First-principles data

Formula	Space group	Functional	Result	experiment
LaYSeTe	R3m	r2SCAN meta-GGA	mass density 6.240 g/cm³; mean nearest-neighbour (NN) spacing 2.970 angstrom; unit cell dimension a 4.302 angstrom; lattice constant c 21.64 angstrom; average of the 6 shortest interatomic distances from the Te site 3.214 angstrom	-
tetragonal LaTaGe	P4/nmm	r2SCAN meta-GGA	mass density 9.253 g/cm³; mean nearest-neighbour (NN) spacing 2.865 angstrom; unit cell dimension a 4.079 angstrom; lattice constant c 8.467 angstrom; average of the 8 shortest interatomic distances from the Ta site 2.818 angstrom	-
Lu2SSe2	Immm	r2SCAN meta-GGA	mass density 6.892 g/cm³; mean nearest-neighbour (NN) spacing 2.736 angstrom; unit cell dimension a 3.890 angstrom; unit-cell parameter b 5.567 angstrom; lattice constant c 12.02 angstrom; average of the 6 shortest interatomic distances from the Lu site 2.761 angstrom	-
rhombohedral Sr3CuAg2As3	R32	r2SCAN meta-GGA	mass density 5.804 g/cm³; mean nearest-neighbour (NN) spacing 2.744 angstrom; unit cell dimension a 7.617 angstrom; lattice constant c 13.10 angstrom; Cu–neighbour distance averaged over the 3 closest atoms 2.406 angstrom; Ag–neighbour distance averaged over the 3 closest atoms 2.608 angstrom	-
W2IrNi	P4/mmm	r2SCAN meta-GGA	mass density 18.29 g/cm³; mean nearest-neighbour (NN) spacing 2.678 angstrom; unit cell dimension a 3.788 angstrom; lattice constant c 3.915 angstrom; average of the 12 shortest interatomic distances from the Ir site 2.709 angstrom	-
ScYInGa	P4mm	r2SCAN meta-GGA	mass density 5.876 g/cm³; mean nearest-neighbour (NN) spacing 3.007 angstrom; unit cell dimension a 3.530 angstrom; lattice constant c 7.222 angstrom; average of the 14 shortest interatomic distances from the Sc site 3.238 angstrom	-
tetragonal SrMg2CuGa	I4mm	r2SCAN meta-GGA	mass density 3.867 g/cm³; mean nearest-neighbour (NN) spacing 2.747 angstrom; unit cell dimension a 4.473 angstrom; lattice constant c 11.57 angstrom; average of the 5 shortest interatomic distances from the Cu site 2.688 angstrom	-
tetragonal PbHg3S4	I-42m	HSE06 hybrid DFT	mass density 6.913 g/cm³; mean nearest-neighbour (NN) spacing 2.603 angstrom; unit cell dimension a 6.101 angstrom; lattice constant c 12.10 angstrom; average of the 4 shortest interatomic distances from the Pb site 2.831 angstrom	-
In2B4As3Sb3	P3m1	r2SCAN meta-GGA	mass density 5.812 g/cm³; mean nearest-neighbour (NN) spacing 2.274 angstrom; unit cell dimension a 3.837 angstrom; lattice constant c 19.34 angstrom; average of the 4 shortest interatomic distances from the In site 2.567 angstrom	-
MgTiF6	C2/m	DFT (PBEsol)	mass density 2.708 g/cm³; mean nearest-neighbour (NN) spacing 1.881 angstrom; unit-cell parameter b 5.448 angstrom; cell angle beta (conventional cell) 125.3 °; average of the 6 shortest interatomic distances from the Mg site 1.986 angstrom	-
tetragonal Pd3PtAg2Ga2	I4mm	r2SCAN meta-GGA	mass density 11.84 g/cm³; mean nearest-neighbour (NN) spacing 2.656 angstrom; unit cell dimension a 4.135 angstrom; lattice constant c 14.27 angstrom; Pt–neighbour distance averaged over the 13 closest atoms 2.825 angstrom; Pd–neighbour distance averaged over the 13 closest atoms 2.822 angstrom	-
rhombohedral Ga3AlP3N	R3m	r2SCAN meta-GGA	mass density 4.021 g/cm³; mean nearest-neighbour (NN) spacing 2.199 angstrom; unit cell dimension a 3.676 angstrom; lattice constant c 36.32 angstrom; average of the 4 shortest interatomic distances from the N site 2.123 angstrom	-
monoclinic Cu3Sc2AlO6	C2/m	r2SCAN meta-GGA	mass density 4.729 g/cm³; mean nearest-neighbour (NN) spacing 1.892 angstrom; unit cell dimension a 5.371 angstrom; unit-cell parameter b 9.310 angstrom; lattice constant c 5.949 angstrom; cell angle beta (conventional cell) 107.7 °	-
cubic AlTe (aluminium monotelluride)	Fm-3m	r2SCAN+D3(BJ)	mass density 5.266 g/cm³; mean nearest-neighbour (NN) spacing 2.899 angstrom; unit cell dimension a 5.799 angstrom; minimum Al–neighbor distance d_min 2.899 angstrom	-
monoclinic In2Al4N5As	Cm	r2SCAN meta-GGA	mass density 4.898 g/cm³; mean nearest-neighbour (NN) spacing 1.969 angstrom; unit cell dimension a 18.00 angstrom; unit-cell parameter b 3.355 angstrom; lattice constant c 5.417 angstrom; cell angle beta (conventional cell) 90.13 °	-
tetragonal Ta4W3	I4/mmm	DFT (PBEsol)	mass density 18.15 g/cm³; mean nearest-neighbour (NN) spacing 2.771 angstrom; unit cell dimension a 3.216 angstrom; lattice constant c 22.57 angstrom; average of the 8 shortest interatomic distances from the W site 2.777 angstrom	-
Ti3S5Te	P31m	r2SCAN+rVV10	mass density 3.783 g/cm³; mean nearest-neighbour (NN) spacing 2.442 angstrom; unit cell dimension a 6.000 angstrom; lattice constant c 6.075 angstrom; average of the 6 shortest interatomic distances from the Ti site 2.478 angstrom	-
Ca4MgZnP2As2	Cm	r2SCAN meta-GGA	mass density 3.236 g/cm³; mean nearest-neighbour (NN) spacing 2.673 angstrom; unit cell dimension a 15.77 angstrom; unit-cell parameter b 4.163 angstrom; lattice constant c 7.219 angstrom; cell angle beta (conventional cell) 90.98 °	-
tetragonal CaMg2Pt3	P4/mmm	r2SCAN meta-GGA	mass density 11.01 g/cm³; mean nearest-neighbour (NN) spacing 2.767 angstrom; unit cell dimension a 3.075 angstrom; lattice constant c 10.75 angstrom; average distance from the Pt site to its first coordination shell 2.945 angstrom	-
tetragonal HfTi3Ta4Ge4	I4mm	r2SCAN meta-GGA	mass density 10.65 g/cm³; mean nearest-neighbour (NN) spacing 2.659 angstrom; unit cell dimension a 5.357 angstrom; lattice constant c 14.52 angstrom; Hf–neighbour distance averaged over the 5 closest atoms 2.733 angstrom; Ti–neighbour distance averaged over the 5 closest atoms 2.726 angstrom	-
monoclinic CsRbIn2I6	Cm	DFT (PBEsol)	mass density 3.896 g/cm³; mean nearest-neighbour (NN) spacing 2.972 angstrom; unit cell dimension a 16.49 angstrom; unit-cell parameter b 9.626 angstrom; lattice constant c 7.102 angstrom; cell angle beta (conventional cell) 113.9 °	-
Laves phase RbBi2	-	r2SCAN meta-GGA	mass density 7.453 g/cm³; mean nearest-neighbour (NN) spacing 3.606 angstrom; unit cell dimension a 9.645 angstrom; average of the 16 shortest interatomic distances from the Rb site 4.043 angstrom	a = 9.586 Å (cubic MgCu2-type Laves phase, time-of-flight neutron powder diffraction)
tetragonal YLa2Ga3	P4/mmm	r2SCAN meta-GGA	mass density 6.274 g/cm³; mean nearest-neighbour (NN) spacing 3.166 angstrom; unit cell dimension a 3.703 angstrom; lattice constant c 11.12 angstrom; average of the 8 shortest interatomic distances from the Y site 3.080 angstrom	-
tetragonal MgNi2Al	P4/mmm	r2SCAN meta-GGA	mass density 5.499 g/cm³; mean nearest-neighbour (NN) spacing 2.504 angstrom; unit cell dimension a 2.860 angstrom; lattice constant c 6.226 angstrom; average of the 13 shortest interatomic distances from the Ni site 2.666 angstrom	-
orthorhombic LaCuAl	Imm2	r2SCAN meta-GGA	mass density 5.790 g/cm³; mean nearest-neighbour (NN) spacing 2.790 angstrom; unit cell dimension a 4.571 angstrom; unit-cell parameter b 7.619 angstrom; lattice constant c 7.558 angstrom; average of the 4 shortest interatomic distances from the Cu site 2.753 angstrom	-
monoclinic CuAl2 (copper dialuminide)	P21/m	r2SCAN meta-GGA	mass density 4.585 g/cm³; mean nearest-neighbour (NN) spacing 2.583 angstrom; unit cell dimension a 4.587 angstrom; unit-cell parameter b 2.815 angstrom; lattice constant c 6.593 angstrom; cell angle beta (conventional cell) 90.93 °	CuAl2 (θ, I4/mcm): density = 4.36 g/cm³
monoclinic LaHf2Cd3In6	C2/m	r2SCAN meta-GGA	mass density 9.175 g/cm³; mean nearest-neighbour (NN) spacing 3.069 angstrom; unit cell dimension a 11.03 angstrom; unit-cell parameter b 6.436 angstrom; lattice constant c 7.763 angstrom; cell angle beta (conventional cell) 91.49 °	-
wurtzite boron monophosphide	-	r2SCAN meta-GGA	mass density 2.972 g/cm³; mean nearest-neighbour (NN) spacing 1.959 angstrom; unit cell dimension a 3.191 angstrom; lattice constant c 5.296 angstrom; minimum B–neighbor distance d_min 1.959 angstrom	BP (cubic, F-43m): density = 2.97 g/cm³
Nb5Ta2	R-3m	r2SCAN meta-GGA	mass density 10.88 g/cm³; mean nearest-neighbour (NN) spacing 2.828 angstrom; unit cell dimension a 4.684 angstrom; lattice constant c 19.92 angstrom; average of the 8 shortest interatomic distances from the Ta site 2.866 angstrom	-
tetragonal Ca2La4Sn2AsN	I4/mmm	r2SCAN meta-GGA	mass density 5.331 g/cm³; mean nearest-neighbour (NN) spacing 2.759 angstrom; unit cell dimension a 7.628 angstrom; lattice constant c 10.30 angstrom; average of the 6 shortest interatomic distances from the As site 2.817 angstrom	-
Nb2CrZn	P4/mmm	r2SCAN meta-GGA	mass density 8.177 g/cm³; mean nearest-neighbour (NN) spacing 2.690 angstrom; unit cell dimension a 3.152 angstrom; lattice constant c 6.196 angstrom; average of the 14 shortest interatomic distances from the Cr site 2.866 angstrom	-
Rb2MgZnF6	Fm-3m	r2SCAN meta-GGA	mass density 4.578 g/cm³; mean nearest-neighbour (NN) spacing 2.194 angstrom; unit cell dimension a 8.161 angstrom; average of the 6 shortest interatomic distances from the Zn site 2.066 angstrom	-